Computed values

Formula  Space group  Case  Method  Remark  Result  experiment
rhombohedral Al4In3P7  R3m  +3.6% uniaxial strain along [1-100]  mTASK  -  theoretical direct gap Eg,dir 2.874 eV  -
Ga4AlAs5  I-4  -  HISS  -  theoretical direct gap Eg,dir 2.177 eV; direction-averaged hole mass mh (harmonic mean) 0.179 mₑ; isotropic shear modulus μ (Hill approximation) 51.78 GPa; isotropic Young's modulus in the Voigt–Reuss–Hill (VRH) scheme 127.8 GPa; Voigt-Reuss-Hill Poisson ratio ν_VRH 0.234; Vickers hardness (empirical model) 7.819 GPa  Al0.2Ga0.8As (alloy, F-43m): band gap 1.7 eV (film, host layers of quantum well solar cell)
tetragonal Ag2IrHf  P4/mmm  -  r2SCAN  -  mass per unit volume 14.17 g cm⁻³; avg. NN distance rNN 2.707 Å; lattice parameter along the a axis 3.828 Å; c lattice constant 4.690 Å; mean distance d_avg of the 12 nearest atoms from the Ag site 2.920 Å  -
tetragonal NiCaSi3  I4mm  -  HSE06  -  theoretical bandgap 0.0 eV  -
RuAuSn4  P4/mmm  -  rVV10  -  DOS near EF (about ±0.2 eV) 0.503 states/eV per atom  -
orthorhombic Al5NP4  Imm2  -  PET-MAD-S 1.6 (machine-learned potential)  -  bulk modulus K 95 GPa  -
tetragonal Au2CuAsS4  I-42m  on the lattice of CuAu2AsSe4  HSE06  without LO-TO splitting  top zone-centre optical mode 304 1/cm  -
orthorhombic MgGeAsP  I212121  -  r2SCAN+D3(BJ)  doubtful  effective mass of electrons 0.39 mₑ  -
CaIr2SiP  I4mm  -  HSE06  -  bulk modulus K 168 GPa  -
cubic CrNb3C4  Pm-3m  -  r2SCAN+SOC  -  DOS near EF (about ±0.4 eV) 0.311 states/eV per atom; max. atomic spin moment ms 2.521 μ_B; largest absolute orbital contribution to an atom's magnetic moment 0.013 μ_B  -
monoclinic Al4NPSb2  Pm  -  MACE-MPA-0 (machine-learned potential)  -  isotropic shear modulus μ (Hill approximation) 27.02 GPa; isotropic Young's modulus in the Voigt–Reuss–Hill (VRH) scheme 71.86 GPa; Voigt-Reuss-Hill Poisson ratio ν_VRH 0.330; longitudinal acoustic velocity (polycrystalline average) 5.273 km/s; S-wave velocity of the polycrystalline material 2.656 km/s; Debye temperature from elastic constants 319.0 K  -
hexagonal SnNi2Sb  P-6m2  +2.4% biaxial strain in the (0001) plane  AM05  -  atomic volume 17 Å3/atom  -
tetragonal Au3RhTa4  I4/mmm  -  AM05  doubtful: it includes the strain energy of another functional's geometry  ΔEf -0.2 eV/atom  -
orthorhombic Au2GeS3  Cmc21  -  LDA  doubtful: it includes the strain energy of another functional's geometry  ΔEf -0.1 eV/atom  -
monoclinic ordered Cd0.75Zn0.25O  Pm  +5.4% shear strain between [001] and [010]  r2SCAN  without LO-TO splitting  top zone-centre optical mode 510 1/cm  -
Y2CN2O2  P-3m1  -  PBEsol  -  wavenumber of the lowest-lying optical phonon at the Brillouin zone centre (negative if imaginary) 120.5 1/cm; average high-frequency dielectric constant 4.121; n∞ (orientational average) 2.030; linear birefringence (e-ray index minus o-ray index) 0.313  -
Ag5Pt  Pmmm  -  r2SCAN  -  DOS near EF (about ±0.2 eV) 0.273 states/eV per atom  -
tetragonal In2ZnSc  P4/mmm  -  optB86b-vdW  without LO-TO splitting  top zone-centre optical mode 228 1/cm  -
rhombohedral SnCdPb3S5  R3m  +1% uniaxial strain along [0001]  r2SCAN  without LO-TO splitting  top zone-centre optical mode 246 1/cm  -
trigonal AlB3P2As2  P3m1  -  PBEsol  -  atomic volume 14 Å3/atom  -
ZrSn2S4Se2  P3m1  -  PET-OMat-S+D3(BJ) (machine-learned potential)  -  wavenumber of the lowest-lying optical phonon at the Brillouin zone centre (negative if imaginary) 24.47 1/cm  -
SrLaAsS  R3m  +5.4% shear strain between [11-20] and [0001]  r2SCAN  -  static dielectric constant ε0 21  -
rhombohedral WY6O12  R-3  -3% biaxial strain in the (11-20) plane  optB88-vdW  -  theoretical bandgap 3.0 eV  -
tetragonal ZnCaGeH  P4/nmm  -  PBEsol  -  DOS near EF (about ±0.2 eV) 0.256 states/eV per atom  -
RbCdPO4  I-4  -  WC  -  ΔEf -2.0 eV/atom  -
D03-ordered triiron aluminide  -  -  LDA  -  net spin moment 0.8 μB/atom  saturation moment per atom 1.3 μB
monoclinic Ca4Se2BrCl3  Cm  -  r2SCAN  -  mean distance d_avg of the 6 nearest atoms from the Ca site 2.880 Å  -
Ru3Ga  I4/mmm  on the lattice of Mn3Ga  PBEsol  -  wavenumber of the lowest-lying optical phonon at the Brillouin zone centre (negative if imaginary) 173.7 1/cm  -
tetragonal Al2GaN3  I-4m2  +0.8% uniaxial strain along [100]  HSE06  -  theoretical bandgap 4.5 eV  Al2GaN3 (alloy, P63mc): band gap 4.87 eV (film, optical transmittance and reflectance)
Cd3IrAu2  P4/mmm  -  r2SCAN  -  DOS near EF (about ±0.2 eV) 0.335 states/eV per atom  -
tetragonal CuPdPtHf  I-4m2  +0.8% biaxial strain in the (001) plane  PBEsol  -  wavenumber of the lowest-lying optical phonon at the Brillouin zone centre (negative if imaginary) 125.4 1/cm  -
cubic InIrLi2  F-43m  -  r2SCAN  -  electrical resistivity at 300 K 8 uOhm cm  -